First-principles data

At the r²SCAN level, monoclinic Mg2Ge2PBi3 (C2) (+6.75% shear strain between [001] and [010]) shows an average distance from each atom to its closest neighbor of 2.546 angstrom, a d_min(Ge–first shell) of 2.356 angstrom and a distance from Ge to its farthest first-shell neighbor of 2.373 angstrom.

At the r²SCAN level, trigonal InB3P2As2 (P3m1) shows a density of states within about 0.2 eV of the Fermi energy of 0.159 states/eV per atom.

At the r²SCAN level, LiCa2AsO (P4/mmm) shows a hole effective mass (harmonic mean over directions) of 0.201 m_e.

At the rev-vdW-DF2 level, orthorhombic Zr3NbC4 (Pmmm) (on the lattice of NbTi3C4) shows a density of states within about 0.2 eV of the Fermi energy of 0.232 states/eV per atom.

According to r²SCAN, cubic GaIrGe (F-43m) has a density of states within about 0.2 eV of the Fermi energy of 0.548 states/eV per atom and a mean Fermi velocity ⟨vF⟩ of 7.381 10⁵ m/s.

At the LDA level, tetragonal SnBaLi2O4 (I-42m) (remark: doubtful: it includes the strain energy of another functional's geometry) shows a heat of formation of -2.35 eV/atom.

According to HSE06, CaSc2Pd3 (P4/mmm) has a min. optical phonon freq. at Γ (imag. as negative) of 59.40 1/cm.

At the PBEsol level, monoclinic Be2MgS3 (Cc) shows a mean atomic volume of 16.6 Å³/atom.

According to r2SCAN+rVV10, tetragonal InSc2YN4 (I-4m2) (-2.4% biaxial strain in the (001) plane) has a calculated lowest direct bandgap of 1.114 eV.

According to LDA+U, tetragonal ZnEu (P4/mmm) has a mean atomic volume of 24.5 Å³/atom. In experiments on ZnEu (Pm-3m), the volume is 27.61 Å³/atom (diffraction).

At the HSE06 level, Y4CuZn2Al (R-3m) shows a calculated bandgap of 0.00 eV.

At the optB86b-vdW level, tetragonal Lu4CS3 (I4/mmm) shows a density of states within about 0.2 eV of the Fermi energy of 0.280 states/eV per atom.

According to PET-OMat-S (machine-learned potential), monoclinic NbAg2LiSe2S2 (P2) has a heat of formation of -0.69 eV/atom.

According to SevenNet-l3i5 (machine-learned potential), rhombohedral Mo2Si3C5 (R3m) (-1.5% uniaxial strain along [0001], other dimensions held) (remark: without LO-TO splitting) has an ω_max(Γ) of 930 1/cm.

At the BEEF-vdW level, rhombohedral GaCuNiSr (R3m) shows a heat of formation of -0.31 eV/atom.

At the PBEsol level, cubic RaRbF6 (Pm-3) (+2% uniaxial strain along [001], other dimensions held) shows a min. optical phonon freq. at Γ (imag. as negative) of 62.98 1/cm.